Computed values

1. MoSi2-type Ti2Pd, (100) in-plane biaxial strain of -1.5%: PET-OMat-S (machine-learned potential) (remark: without LO-TO splitting) highest phonon wavenumber at q = 0 (without LO–TO splitting) 317 cm^-1
2. K2AlTlI6 (R3, rhombohedral): DFT-r2SCAN (remark: without LO-TO splitting) highest phonon wavenumber at q = 0 (without LO–TO splitting) 210 cm^-1
3. InGa2AlAs4 (Pmm2): SevenNet-0 (machine-learned potential) (remark: without LO-TO splitting) highest phonon wavenumber at q = 0 (without LO–TO splitting) 320 cm^-1
4. NbAu (Pmma, orthorhombic), in the NbPt lattice: DFT-PBEsol (remark: without LO-TO splitting) highest phonon wavenumber at q = 0 (without LO–TO splitting) 236 cm^-1
5. RhPdZnAl (P4mm, tetragonal): MACE-MPA-0 (machine-learned potential) (remark: without LO-TO splitting) highest phonon wavenumber at q = 0 (without LO–TO splitting) 294 cm^-1
6. Ga2B4As3Sb3 (P3m1, trigonal): DFT-PBEsol (remark: without LO-TO splitting) highest phonon wavenumber at q = 0 (without LO–TO splitting) 644 cm^-1
7. Ge3S2Se (C2/c, monoclinic): DFT-PBEsol (remark: without LO-TO splitting) highest phonon wavenumber at q = 0 (without LO–TO splitting) 217 cm^-1
8. tetragonal WO3 (P4/ncc): DFT-r2SCAN (remark: without LO-TO splitting) highest phonon wavenumber at q = 0 (without LO–TO splitting) 1078 cm^-1
9. HfPdCuIn (F-43m, cubic), under biaxial strain of +4.5% in the (110) plane, other dimensions fixed: DFT-HSE06 (remark: without LO-TO splitting) highest phonon wavenumber at q = 0 (without LO–TO splitting) 141 cm^-1
10. ScCo3B2 (P6/mmm): DFT-r2SCAN (remark: without LO-TO splitting) highest phonon wavenumber at q = 0 (without LO–TO splitting) 675 cm^-1
11. Sc2YAl2N5 (R-3m): DFT-r2SCAN (remark: without LO-TO splitting) highest phonon wavenumber at q = 0 (without LO–TO splitting) 728 cm^-1
12. ZrWCoSi2 (I-4m2, tetragonal), (110) in-plane biaxial strain of -1.5%: DFT-PBEsol (remark: without LO-TO splitting) highest phonon wavenumber at q = 0 (without LO–TO splitting) 539 cm^-1
13. ZrTiCo2Cu2In2 (P-4m2), -1.6% biaxial strain in the (110) plane: DFT-PBEsol (remark: without LO-TO splitting) highest phonon wavenumber at q = 0 (without LO–TO splitting) 247 cm^-1
14. Ga3BN2P2 (P3m1), on the lattice of Al3BN2P2: DFT-HSE06 (remark: without LO-TO splitting) highest phonon wavenumber at q = 0 (without LO–TO splitting) 927 cm^-1
15. Cu2PS4 (I-42m, tetragonal), (001) in-plane biaxial strain of +2.4%: DFT-r2SCAN (remark: without LO-TO splitting) highest phonon wavenumber at q = 0 (without LO–TO splitting) 524 cm^-1
16. Cd3Hg3Se2Te4 (Cm), +1.2% uniaxial strain along [010]: PET-MAD-S 1.6 (machine-learned potential) (remark: without LO-TO splitting) highest phonon wavenumber at q = 0 (without LO–TO splitting) 168 cm^-1
17. Fe2IrZn (P4/mmm, tetragonal): SevenNet-0 (machine-learned potential) (remark: without LO-TO splitting) highest phonon wavenumber at q = 0 (without LO–TO splitting) 202 cm^-1
18. Ge7C (Pm): DFT (LDA) (remark: without LO-TO splitting) highest phonon wavenumber at q = 0 (without LO–TO splitting) 614 cm^-1
19. ZnSb2Te (R3m, rhombohedral): r2SCAN+D3(BJ) (remark: without LO-TO splitting) highest phonon wavenumber at q = 0 (without LO–TO splitting) 202 cm^-1
20. ZnTe, shear strain of +2.25% between the [001] and [110] directions: DFT (LDA) (remark: without LO-TO splitting) highest phonon wavenumber at q = 0 (without LO–TO splitting) 192 cm^-1; vs experiment: unstrained ZnTe (zinc blende, F-43m): highest zone-centre phonon = 177 cm⁻¹ (single crystal, 300 K, off-resonance Raman)
21. ZrNb4 (C2/m, monoclinic), in the TiNb4 lattice: DFT-r2SCAN (remark: without LO-TO splitting) highest phonon wavenumber at q = 0 (without LO–TO splitting) 184 cm^-1
22. HfTe2 (P6_3mc, hexagonal), (0001) in-plane biaxial strain of -2%: rVV10 (remark: without LO-TO splitting) highest phonon wavenumber at q = 0 (without LO–TO splitting) 181 cm^-1
23. TiRhCuSn (F-43m, cubic): PET-OMat-S (machine-learned potential) (remark: without LO-TO splitting) highest phonon wavenumber at q = 0 (without LO–TO splitting) 205 cm^-1
24. SrTa2O6 (P4/mmm, tetragonal): MACE-MPA-0 (machine-learned potential) (remark: without LO-TO splitting) highest phonon wavenumber at q = 0 (without LO–TO splitting) 905 cm^-1